First-principles data

Compound, Symmetry, Case, Method, Remark, Result, measured
Ni5CuAl4, P4/mmm, "(110) surface, 8.1 Å film", HSE06, -, work function 4.78 eV, -
Nb2MoSi2, P4/mbm, -, vdW-DF, doubtful: it includes the strain energy of another functional's geometry, formation energy -0.39 eV per atom, -
orthorhombic Al4RuTaTi2, "Pmm2, No. 25", "neutral Al vacancy (V_Al) (site 1 of 4), 32-site supercell", HSE06, -, density of states within about 0.4 eV of the Fermi level 0.496 states/eV per atom, -
KI2, C2/m, -, r2SCAN, -, volume 50.3 Å³ per atom, -
orthorhombic BiNiTe(100) slab, "Pmn2_1, No. 31", d_slab = 11.9 Å, MS-B86bl, -, work function 4.41 eV, -
TaMoSi, P-62m, "Sb substituting for Si (6-fold site), 1 in 9", PBEsol, -, density of states within about 0.4 eV of the Fermi level 0.365 states/eV per atom, -
tetragonal AlNi2Mo(110) slab, "P4/mmm, No. 123", d_slab = 7.6 Å, MACE-MPA-0 (machine-learned potential), -, surface energy 2.05 J/m², -
orthorhombic MoNi2Ge3, "Pmc2_1, No. 26", -, PET-OMat-S (machine-learned potential), -, formation energy -0.22 eV per atom, -
MgWO4, I41/a, -, HSE06, -, calculated band gap 4.42 eV, "MgWO4 (wolframite, monoclinic, P2/c): band gap = 4.06 eV"
PdPb2, I4/mcm, "(100) surface, 6.9 Å film", MACE-MPA-0 (machine-learned potential), -, surface energy 0.47 J/m², -
monoclinic Hf3S2Se3Te, "Cm, No. 8", "2D sheet, 1L", LDA, doubtful, electron affinity 5.11 eV, -
orthorhombic Cr4FeMgO8, "Imm2, No. 44", "neutral H interstitial (H_i), 28-atom host supercell, chemical potentials taken from the elemental phases", HSE06, doubtful: it includes the strain energy of another functional's geometry, formation energy 2.41 eV, -